First-principles data

crystal  symmetry  system  theory  remark  result  experiment
InAl3PAs3  Pmm2  -  HSE06  -  theoretical widest DOS gap near the Fermi level E_F 1.885 eV; theoretical E_LUMO − E_HOMO 1.885 eV  -
BaGa4O7  Pmn21  Ge substituting for Ga (site 2 of 2), 1 in 16  r2SCAN+rVV10  -  theoretical widest DOS gap near the Fermi level E_F 3.269 eV; theoretical E_LUMO − E_HOMO 0.000 eV  -
Rb4Au2O  P-1  Sr substituting for Rb (16-fold site), 1 in 20  HSE06  -  theoretical widest DOS gap near the Fermi level E_F 1.360 eV; theoretical E_LUMO − E_HOMO 0.000 eV  -
α-PbO2  Pbcn  -  PBE0  doubtful  theoretical widest DOS gap near the Fermi level E_F 0.884 eV; theoretical E_LUMO − E_HOMO 0.884 eV  PbO2 (β, P42/mnm): optical gap = 1.7 eV
Li2BeSiSe4  I-4, No. 82  Zn-for-Li substitution (Zn_Li) (site 1 of 2), doped with 25% zinc  HSE06  -  theoretical widest DOS gap near the Fermi level E_F 3.233 eV; theoretical E_LUMO − E_HOMO 0.000 eV  -
ScInAl6N8  C2/m, No. 12  P-for-N substitution (P_N) (site 3 of 4), doped with 6.25% phosphorus  ωB97X  -  theoretical widest DOS gap near the Fermi level E_F 6.774 eV; theoretical E_LUMO − E_HOMO 6.774 eV  -
In3Ga3Al2P8  Pmm2, No. 25  -  HSE06  -  theoretical widest DOS gap near the Fermi level E_F 2.124 eV; theoretical E_LUMO − E_HOMO 2.124 eV  -
Pd2TlSe3  P-3m1, No. 164  -  MS2  doubtful  theoretical widest DOS gap near the Fermi level E_F 0.357 eV; theoretical E_LUMO − E_HOMO 0.357 eV  -
Rb2HgO2  I4/mmm  F substituting for O, 1 in 18  vdW-DF-C09  doubtful  theoretical widest DOS gap near the Fermi level E_F 1.360 eV  -
PtSSe  Cm, No. 8  -  r2SCAN+rVV10  -  theoretical widest DOS gap near the Fermi level E_F 0.239 eV; theoretical E_LUMO − E_HOMO 0.239 eV  -
Na5InS4  P2_1/m, No. 11  Zn-for-In substitution (Zn_In), 1 of 4 replaced  r²SCAN  -  theoretical widest DOS gap near the Fermi level E_F 2.430 eV; theoretical E_LUMO − E_HOMO 0.083 eV  -
Zn7S4Se3  R3, No. 146  Cl-for-Se substitution (Cl_Se), 1 of 6 replaced  LDA  -  theoretical widest DOS gap near the Fermi level E_F 1.563 eV; theoretical E_LUMO − E_HOMO 0.000 eV  -
Mg6SnO8  Fm-3m, No. 225  -  PBEsol  -  theoretical widest DOS gap near the Fermi level E_F 3.777 eV; theoretical E_LUMO − E_HOMO 3.777 eV  -
fergusonite yttrium orthoniobate  C2/c, No. 15  -  HSE06  -  theoretical widest DOS gap near the Fermi level E_F 5.279 eV; theoretical E_LUMO − E_HOMO 5.279 eV  band gap = 4.56 eV (monoclinic fergusonite, powder, 300 K, diffuse reflectance)
Ba3MoO6  R-3, No. 148  S-for-O substitution (S_O) (site 1 of 2), 1 of 24 replaced  r²SCAN  -  theoretical widest DOS gap near the Fermi level E_F 2.364 eV; theoretical E_LUMO − E_HOMO 2.364 eV  -
ScIn4AlN6  C2, No. 5  neutral In vacancy (V_In) (site 3 of 4), supercell of 36 atoms  r2SCAN0  -  theoretical widest DOS gap near the Fermi level E_F 1.903 eV; theoretical E_LUMO − E_HOMO 1.903 eV; net μ_spin per cell 3 μB; maximum local spin moment 0.714 μB  -
PbCdSe2  C2/m  -  r2SCAN+rVV10  -  theoretical widest DOS gap near the Fermi level E_F 0.555 eV; theoretical E_LUMO − E_HOMO 0.555 eV  -
In2Al5Sb7  I-4m2  -  r2SCAN-L  -  theoretical widest DOS gap near the Fermi level E_F 1.167 eV; theoretical E_LUMO − E_HOMO 1.167 eV  -
MgCd5Te6  P2  Zn substituting for Cd (site 3 of 3), 1 in 10  HSE06  -  theoretical widest DOS gap near the Fermi level E_F 1.806 eV; theoretical E_LUMO − E_HOMO 1.806 eV  -
CuPbF6  P-1  -  HSE06  -  theoretical widest DOS gap near the Fermi level E_F 1.750 eV; theoretical E_LUMO − E_HOMO 1.750 eV; maximum local spin moment 0.868 μB  -
In5Ga3Se4S4  P3m1  neutral Ga vacancy (site 2 of 3), 48-atom cell  HSE06+D3(BJ)  -  theoretical widest DOS gap near the Fermi level E_F 0.248 eV; theoretical E_LUMO − E_HOMO 0.000 eV; net μ_spin per cell 1 μB; maximum local spin moment 0.108 μB  -
Rb2HfF6  P-3m1  Ca substituting for Rb, 1 in 6  HSE06  -  theoretical widest DOS gap near the Fermi level E_F 7.831 eV; theoretical E_LUMO − E_HOMO 0.000 eV; net μ_spin per cell 1 μB; maximum local spin moment 0.092 μB  -
RbSO2H  C2/m, No. 12  -  r²SCAN  -  theoretical widest DOS gap near the Fermi level E_F 4.010 eV; theoretical E_LUMO − E_HOMO 4.010 eV  -
Zn4SSe3  Cm, No. 8  neutral Se vacancy (V_Se) (site 3 of 3), supercell of 32 atoms  HSE06  -  theoretical widest DOS gap near the Fermi level E_F 2.784 eV; theoretical E_LUMO − E_HOMO 2.784 eV  -